Calculated properties

tetragonal TiTa₃Ni₁₂ (space group P4/mmm) by r2SCAN → shear modulus 103 GPa, Young's modulus 270 GPa
orthorhombic Cu₂ZnSiSe₄, substitutional nickel on the copper site (Ni(Cu)) by the study of a defect (r2SCAN, along one configuration coordinate) → room-temperature width of the acceptor's emission band 0.18 eV
As2S9 (space group I213), (100) surface by r2SCAN+rVV10 → work function 5.82 eV
monoclinic FeCr₇N₈ (space group P2/m), neutral nitrogen monovacancy (V(N)), nitrogen-rich environment by r2SCAN → defect formation energy 0.83 eV
(202̄1)-oriented 4H-SiC surface by r2SCAN (remark: may be polar) → surface energy 3.45 J/m2; vs expt.: SiC (phase not stated): mean surface energy 2.8 J/m² (ceramic)
rhombohedral V₂Mo₂O₁₁ (space group R3̄m) by r2SCAN+rVV10 → net moment 0.00 μB/atom
tetragonal RbAu₃Ga₄ (space group P4/mmm) by a learned potential, on a structure that the potential relaxed and DFT didn't → volume by a learned potential, on a structure that it relaxed and DFT didn't 21.16 Å³ per atom, formation energy by a learned potential, on a structure that it relaxed and DFT didn't -0.196 eV per atom, energy above rivals by a learned potential, on a structure that it relaxed and DFT didn't 68 meV per atom
V2O5 (space group I4/m) by r2SCAN+D4 → calculated least direct gap 2.33 eV; vs expt.: V2O5 (Pmmn): smallest direct gap 2.3 eV (powder, diffuse reflectance)
monoclinic BaTiW₂₉Al₄Ge₂B₃₂ (space group P2/m) by r2SCAN → surface energy of the lowest termination of the easiest face 0.61 J/m², work function of the lowest termination of the easiest face 1.45 eV
orthorhombic CsInAs (space group Immm) by r2SCAN+rVV10 → volume 38.0 Å³/atom
K2ZnH4 (space group Pnma) by HSE06 → calculated least direct gap 5.31 eV
triclinic MgCdAlSi₂N₅ (space group P1) by HSE06 → calculated least direct gap 4.33 eV, calculated band gap with spin-orbit coupling 3.90 eV, density 4.36 g/cm³, energy above competing phases 54 meV/atom